Calculated properties

According to DFT-PBEsol, ordered Sc$_{0.6}$Al$_{0.4}$N [Immm, orthorhombic] has a theoretical E$_{g}$ of 0.52 eV.

According to SCAN, TaNbCN [P3m1, trigonal] (under 7.5 GPa pressure) has a mean density of states in a window of roughly ±0.2 eV centred on E$_{F}$ of 0.372 states/eV per atom and an average band velocity magnitude at E$_{F}$ of 4.745 10⁵ m/s.

According to mBJ, ordered AlP$_{0.75}$As$_{0.25}$ [P$\bar{4}$m2, tetragonal] (+2.25% (001) biaxial strain) has a hole effective mass (harmonic mean over directions) of 0.393 m_0.

According to DFT (r2SCAN), hexagonal TaSi$_{2}$ (remark: doubtful: it includes the strain energy of another functional's geometry) has a ΔE (vs. P6222 phase) of -0.03 meV/atom.

At the DFT-PBE level, M'-type YTaO$_{4}$ (uniaxial [010] strain of -0.5%) shows a maximum first-shell bond length around oxygen of 2.000 Å and an average transverse strain of 0.101 %.

According to DFT (LDA), MgCu2-type ZrV$_{2}$ has a volume per atom of 15.5 Å³/atom. Experimentally, it has a volume of 17.15 Å³/atom (diffraction).

According to r²SCAN+D3(BJ), Cd5MgS2Se4 [P3m1] has a m$_{e}$* of 0.14 m_0.

At the DFT (LDA) level, WSSe [P-6m2] (+3% biaxial strain in the (0001) plane) shows a theoretical direct gap E$_{g}$,dir of 1.170 eV. In the lab, WSSe (alloy, P63/mmc) shows an optical gap of 1.77 eV (1 layer, micro-photoluminescence peak).

At the DFT-PBE level, GaSn [Pm$\bar{3}$m, cubic] shows a crystallographic density D$_{x}$ of 6.604 g/cm³, an avg. NN distance r$_{NN}$ of 3.134 Å, a cell length a of 3.619 Å and a minimum nearest-neighbour distance for Sn of 3.134 Å.

At the DFT-PBE level, Mo [Im$\bar{3}$m, cubic] shows a mean density of states in a window of roughly ±0.2 eV centred on E$_{F}$ of 0.637 states/eV per atom, an average band velocity magnitude at E$_{F}$ of 7.687 10⁵ m/s, a shear modulus (VRH average) of 117.8 GPa, a VRH-averaged elastic modulus E of 306.7 GPa, an elastic tensor component C$_{11}$ of 455.2 GPa and an elastic tensor component C$_{12}$ of 159.5 GPa. In experiments on it, the shear modulus is 120 GPa (bcc), the Young's modulus is 320 GPa (bcc), the C11 is 450 GPa (bcc) and the C12 is 176 GPa (bcc).

According to PBE+D3(BJ), Sn$_{4}$S$_{3}$Se$_{2}$Te$_{3}$ [Pm, monoclinic] (uniaxial [010] strain of -2.4%) has a mean density of states in a window of roughly ±0.4 eV centred on E$_{F}$ of 0.307 states/eV per atom, a ΔE vs. the undeformed cell of 3.433 meV/atom and a uniaxial stress (tension positive) of -1.371 GPa.

According to LAK, Ag3Cu2NiSn2 [R3m] (at 12 GPa) has a theoretical E$_{g}$ of 0.00 eV.